Computed values

1. Ni4AuCuSn2 in R-3m, (0001) plane strained biaxially by +4.5%: PBE mean atomic volume 15 Å3/atom
2. RuCo in Pm-3m: PBE density of states within about 0.2 eV of the Fermi energy 1.716 states/eV per atom, Fermi-surface average of v_F 3.173 10⁵ m/s, spin polarization near the Fermi level -49.15 %, maximum site-projected spin moment 1.421 μB
3. orthorhombic tridymite (SiO2) in C2221, -2.4% biaxial strain in the (001) plane: PBE mean atomic volume 15 Å3/atom [experiment: unstrained SiO2 (C2221): volume 15.08 Å³/atom (diffraction)]
4. Ta2Nb3P5 in C2/m: r2SCAN crystallographic density D_x 8.083 g/cc, ⟨d_NN⟩ 2.471 Å, a-axis lattice constant 12.05 Å, cell length b 3.557 Å, unit-cell parameter c 8.743 Å, lattice parameter β (conventional cell) 119.3 deg
5. CdSnHg2Se4 in Pmmm, -4.5% biaxial strain in the (001) plane, other dimensions held: PBEsol strain energy E_s 52.34 meV per atom, mean biaxial stress (tension positive) -8.775 GPa
6. spinel CdY2Se4 in Fd-3m: GLLB-SC orientationally averaged effective hole mass (harmonic average) 0.453 mₑ
7. PbFCl-type BaFBr: PET-OMAD-S (machine-learned potential) mean atomic volume 25 Å3/atom [experiment: volume 25.20 Å³/atom (diffraction)]
8. Pb4S3Se in R-3m: PBE0 calculated smallest valence-to-conduction band gap at the same k-point 1.245 eV
9. fluorite-type ScH2: PBE density of states within about 0.2 eV of the Fermi energy 0.243 states/eV per atom, Fermi-surface average of v_F 5.472 10⁵ m/s, isotropically averaged Drude plasma energy 4.643 eV, (ρλ)_avg over directions 12.73 10⁻¹⁶ Ω m²
10. TaNbAs2O10 in Pm, keeping the TaNbV2O10 lattice: r2SCAN calculated band gap E_g 0.5 eV
11. Sn2SbNbO6 in Pmm2: r2SCAN mean atomic volume 15 Å3/atom
12. Ge5Sn in R32: WC (remark: doubtful: it includes the strain energy of another functional's geometry) heat of formation 0.3 eV per atom
13. ZrBr in R-3m, (0001) plane strained biaxially by +2.4%: LDA (remark: doubtful) density of states within about 0.2 eV of the Fermi energy 0.176 states/eV per atom
14. Mg4NAsCl2 in I-4m2: r2SCAN+D3(BJ) (remark: doubtful) orientationally averaged effective hole mass (harmonic average) 0.833 mₑ
15. Si3As4 in Fd-3m: PBEsol mean atomic volume 20 Å3/atom
16. In3Al2As2Sb3 in Imm2, -1% uniaxial strain along [001]: PBE strain energy E_s 0.437 meV per atom, uniaxial stress σ (positive in tension) -0.444 GPa
17. cerussite (PbCO3) in Pnma, -1% biaxial strain in the (001) plane: PBE m_e* 0.65 mₑ
18. Mg3ZnO4 in P-6m2: MACE-MPA-0 (machine-learned potential) heat of formation -2.5 eV per atom
19. W2MoGe2Si4 in Cm, -3% strain applied along the [010] axis: MACE-MPA-0 (machine-learned potential) strain energy E_s 15.27 meV per atom, uniaxial stress σ (positive in tension) -11.32 GPa
20. monoclinic AlNbO4, (001) plane strained biaxially by -3%: SevenNet-l3i5 (machine-learned potential) (remark: without LO-TO splitting) ω_max(Γ) 925 1/cm
21. Ni3Zn3Pb2 in Pmm2: LDA density of states within about 0.2 eV of the Fermi energy 0.572 states/eV per atom
22. InScZnO4 in R3m, (0001) plane strained biaxially by +2%: SevenNet-l3i5 (machine-learned potential) mean atomic volume 13 Å3/atom
23. Hf3ZrO8 in P-4m2, (100) plane strained biaxially by -1%: r2SCAN mean atomic volume 11 Å3/atom
24. CsLiS in P63/mmc: PBEsol polycrystalline shear modulus in the Voigt-Reuss-Hill approximation 17.25 GPa, E_Hill 42.48 GPa, elastic stiffness c11 50.57 GPa, elastic stiffness c12 15.27 GPa, elastic stiffness c13 13.54 GPa
25. PdPtTe2Se2 in P2/m: PBEsol mean bond length between the Pt site and its 6 nearest neighbours 2.583 Å
26. Li2SbNbO6 in R-3: GLLB-SC calculated smallest valence-to-conduction band gap at the same k-point 5.626 eV
27. LiBiZr2Se6 in Pmm2, at p = 2 GPa: PBEsol a-axis lattice constant 5.087 Å, cell length b 10.23 Å, unit-cell parameter c 5.242 Å, crystallographic density D_x 5.308 g/cc, ⟨d_NN⟩ 2.569 Å
28. PdAuSn8 in C222: r2SCAN heat of formation -0.1 eV per atom
29. Co2PtNi2 in R-3m, (0001) plane strained biaxially by +1.6%: PBEsol density of states within about 0.2 eV of the Fermi energy 1.287 states/eV per atom, spin polarization near the Fermi level -74.54 %, maximum site-projected spin moment 1.789 μB, mean biaxial stress (tension positive) 7.639 GPa
30. Ba2YGaTe5 in Cmc21, uniaxial [001] strain of -3.6%, laterally clamped: LDA ⟨d_NN⟩ 2.889 Å, minimum first-shell coordination distance d_min of Ga 2.569 Å, longest Ga–neighbour distance in the first coordination sphere 2.695 Å
31. SnSi4C5 in Cm: PBEsol heat of formation 0.0 eV per atom
32. Ga3Al2N5 in R3m, (0001) plane strained biaxially by +0.75%: PET-OMat-S (machine-learned potential) strain energy E_s 1.686 meV per atom, mean biaxial stress (tension positive) 3.148 GPa